First-principles data

Task: estimate the r²SCAN result for CuNiO2 (Pmmm) (3 + 3 superlattice).
Answer: θD from the mean sound velocity 374.4 K

Task: estimate the vdW-DF-cx result for RuPtCoNi2Al3 (R3m) (1 + 1 superlattice).
Answer: electronic DOS in a window of about ±0.4 eV centered on the Fermi energy 0.788 states/eV per atom, spin polarisation near the Fermi level -31.88 % and largest atomic spin magnetic moment 1.417 μ_B

Task: estimate the PET-MAD-S 1.6 (machine-learned potential) result for Sc2SeSF2 (Pmm2) (3 + 3 superlattice).
Answer: average volume per atom 14.5 Å3/atom

Task: estimate the r²SCAN result for AgInSe2 (silver indium selenide) (R3m).
Answer: electronic DOS in a window of about ±0.4 eV centered on the Fermi energy 0.159 states/eV per atom

Task: estimate the HSE result for Li2RuIrNi2Ga2 (P-4m2) (1 + 1 superlattice) (remark: doubtful: it includes the strain energy of another functional's geometry).
Answer: enthalpy of formation -0.33 eV atom⁻¹

Q: What does r²SCAN give for Nb2B3 (Cmcm)?
A: The electronic DOS in a window of about ±0.4 eV centered on the Fermi energy is 0.272 states/eV per atom.

Task: estimate the GGA-PBEsol result for Mg2Si (magnesium silicide) (Fm-3m).
Answer: K0 57 GPa
Experimentally, it has a bulk modulus of 57 GPa.

Q: What does GGA-PBEsol give for Zn2Sn2Ge2P2BiAs (P1) (1 + 1 superlattice)?
A: The average volume per atom is 22.8 Å3/atom.

Q: What does r²SCAN give for orthorhombic palladium monogermanide?
A: The average volume per atom is 16.1 Å3/atom.
When it is measured, the volume is 15.75 Å³/atom (diffraction).

Task: estimate the GGA-PBEsol result for Ti2AgAu (Pmm2) (1 + 1 superlattice).
Answer: enthalpy of formation -0.20 eV atom⁻¹

Task: estimate the PET-MAD-S 1.6 (machine-learned potential) result for BaCaPt4Bi2Sb2 (P21/m) (2 + 2 superlattice).
Answer: isotropic shear modulus μ (Hill approximation) 24.49 GPa, modulus of elasticity (Hill average) 66.87 GPa, Poisson's ratio (Voigt–Reuss–Hill average) 0.365, polycrystalline P-wave velocity 3.247 km/s, transverse acoustic velocity vT in polycrystalline form 1.496 km/s and θD from the mean sound velocity 172.6 K

Task: estimate the r2SCAN+rVV10 result for antiperovskite Ca3SnO (remark: doubtful: it includes the strain energy of another functional's geometry).
Answer: enthalpy of formation -1.84 eV atom⁻¹

Task: estimate the GGA-PBEsol result for MnCdSe2 (P-3m1) (3 + 3 superlattice) (remark: not the ground state).
Answer: electronic DOS in a window of about ±0.4 eV centered on the Fermi energy 0.405 states/eV per atom, spin polarisation near the Fermi level 9.85 % and largest atomic spin magnetic moment 3.967 μ_B

Task: estimate the PET-OMAD-S (machine-learned potential) result for Nb3S (Pm-3n).
Answer: average volume per atom 15.7 Å3/atom

Q: What does RPA@r2SCAN give for NbPt3 (I4/mmm)?
A: The enthalpy of formation is -0.71 eV atom⁻¹.

Task: estimate the r²SCAN result for CuAl (Pm-3m).
Answer: average volume per atom 12.9 Å3/atom
When CuAl (C2/m) is measured, the volume is 14.03 Å³/atom (diffraction).